DFT results

Calculations on Cu2S4SiSr in I-42m with r²SCAN yield an average volume per atom of 19.7 Å³ per atom. Calculations on CrN3Ra2 in P-1 with HSE yield a computed minimum direct energy gap of 1.80 eV, a bandgap calculated with spin–orbit coupling (SOC) of 1.76 eV and a computed direct band gap with SOC of 1.80 eV. With r²SCAN, we obtain for RhTaTi in Cmcm an avg. Bader charge (Ti) of 1.35 e, an avg. Bader charge (Ta) of 0.19 e and an avg. Bader charge (Rh) of -1.54 e. With r²SCAN, we obtain for Ca2B5O9Br in Pnn2 a Pugh's ratio B/G of 1.53, a compressional wave velocity of 6.87 km s⁻¹, a shear wave velocity of 4.06 km s⁻¹, an average sound speed v_avg of 4.49 km s⁻¹, a Debye temperature T_D of 587 K and an amorphous limit of the lattice thermal conductivity of 1.6 W/mK. Calculations on Ga2O6SrTi in C2/c with r²SCAN yield a Ti–O nearest-neighbor distance of 1.82 angstrom, a Ga–O nearest-neighbor distance of 1.88 angstrom and a Sr–O nearest-neighbor distance of 2.51 angstrom. With r²SCAN, we obtain for Ni6ScSi6 in P6/mmm a plasma energy of 3.23 eV, a root mean square (RMS) electron velocity on the Fermi surface of 4.01 ×10⁵ m/s, a λ × ρ_0 of 20.7 ×10⁻¹⁶ Ω m², a smallest principal plasma frequency of 2.79 eV, a largest principal plasma frequency of 3.95 eV and a ρλ product along the best axis of 16.2 ×10⁻¹⁶ Ω m². Calculations on LaFeGa in C2/m with r²SCAN (remark: metallic, and in good metals electrons carry most of the heat) yield a Pugh's ratio B/G of 2.00, a compressional wave velocity of 3.72 km s⁻¹, a shear wave velocity of 2.04 km s⁻¹, an average sound speed v_avg of 2.27 km s⁻¹, a Debye temperature T_D of 243 K and an amorphous limit of the lattice thermal conductivity of 0.56 W/mK. With HSE, we obtain for AgGaSSe in I212121 a computed minimum direct energy gap of 1.87 eV and a bandgap calculated with spin–orbit coupling (SOC) of 1.85 eV. Experimentally, AgGaSSe (alloy, I-42d) has a band gap of 2.33 eV (nanostructure, UV-vis absorption edge extrapolation).